Simulation summary

We ran r2SCAN0 on Rb2Cu2TiS4 in P42/mcm and found that its volume is 23.2 Å³ per atom. Experimentally, it has a volume of 22.95 Å³/atom (153 K, diffraction).

We ran rev-vdW-DF2 on iridarsenite (iridium diarsenide) and found that its volume is 17.8 Å³ per atom. In experiments on it, the volume is 17.34 Å³/atom (diffraction).

When L12 Pd3Sn in Pm-3m is calculated with PBEsol, the volume is 15.7 Å³ per atom. When Pd3Sn (Pm-3m) is measured, the volume is 15.71 Å³/atom (diffraction).

When cubic silicon pyrophosphate in Pa-3 is calculated with r2SCAN+D3, the volume is 11.1 Å³ per atom. When SiP2O7 (P21/c) is measured, the volume is 10.88 Å³/atom (diffraction).

We ran PBE on cobalt fluoride in P42/mnm and found that its volume is 12.0 Å³ per atom. As measured, it has a volume of 11.68 Å³/atom (diffraction).

When Ag2CrO4 in Pnma is calculated with vdW-DF2, the volume is 15.3 Å³ per atom. In the lab, Ag2CrO4 (Pnma) shows a volume of 13.99 Å³/atom (diffraction).

When CeCo3B2 in P6/mmm is calculated with vdW-DF3-opt2, the volume is 10.9 Å³ per atom. As measured, it has a volume of 11.23 Å³/atom (diffraction).

We ran PBE on inverse spinel magnesium indium sulfide in Imma and found that its volume is 22.8 Å³ per atom. As measured, MgIn2S4 (Fd-3m) has a volume of 21.80 Å³/atom (diffraction).

When C15 ZrCo2 in Fd-3m is calculated with revPBE, the volume is 14.0 Å³ per atom. In the lab, ZrCo2 (Fd-3m) shows a volume of 13.89 Å³/atom (diffraction).

When MgCr2O4 in Fd-3m is calculated with PBE0, the volume is 10.3 Å³ per atom. When MgCr2O4 (Fd-3m) is measured, the volume is 10.32 Å³/atom (293 K, diffraction).

When spinel CuV2S4 is calculated with PBE, the volume is 17.0 Å³ per atom.

We ran HSEsol on Sr2SnS3F2 in Pnma and found that its volume is 20.3 Å³ per atom. In experiments on it, the volume is 20.79 Å³/atom (diffraction).

When gadolinium orthoferrite in Pnma is calculated with LDA, the volume is 10.0 Å³ per atom. Experimentally, GdFeO3 (Pnma) has a volume of 11.50 Å³/atom (diffraction).

We ran MACE-MPA-0 (a learned potential that was trained on PBE), at its own relaxed structure and not DFT's on rhenium heptoxide in P212121 and found that its volume is 17.8 Å³ per atom. In the lab, it shows a volume of 14.38 Å³/atom (diffraction).

When thallium selenoiodide in P4/mnc is calculated with AM05, the volume is 38.9 Å³ per atom. Measurements on it find a volume of 37.04 Å³/atom (diffraction).

When NbAu2 in P6/mmm is calculated with PBEsol, the volume is 16.8 Å³ per atom. Measurements on it find a volume of 16.69 Å³/atom (diffraction).

When BaLa2In2S7 in Pbam is calculated with rev-vdW-DF2, the volume is 24.3 Å³ per atom.

We ran revTPSS on chalcopyrite ZnSiP2 in I-42d and found that its volume is 18.9 Å³ per atom.

We ran vdW-DF3-opt2 on europium diselenide in I4/mcm and found that its volume is 25.1 Å³ per atom.

When Hf5Sn3 in P63/mcm is calculated with r2SCAN, the volume is 21.8 Å³ per atom. As measured, Hf5Sn3 (P63/mcm) has a volume of 22.19 Å³/atom (diffraction).

We ran BLYP on cadmium silicon phosphide chalcopyrite and found that its volume is 22.8 Å³ per atom.

We ran r2SCAN0 on Ni2TiSn in Fm-3m and found that its volume is 13.7 Å³ per atom. When it is measured, the volume is 14.11 Å³/atom (diffraction).

We ran PBE+D3 on rock-salt lithium bromide and found that its volume is 19.4 Å³ per atom. In experiments on it, the volume is 20.81 Å³/atom (diffraction).

When alpha-MnAs in P63/mmc is calculated with revPBE, the volume is 16.7 Å³ per atom. As measured, MnAs (Pnma) has a volume of 16.73 Å³/atom (diffraction).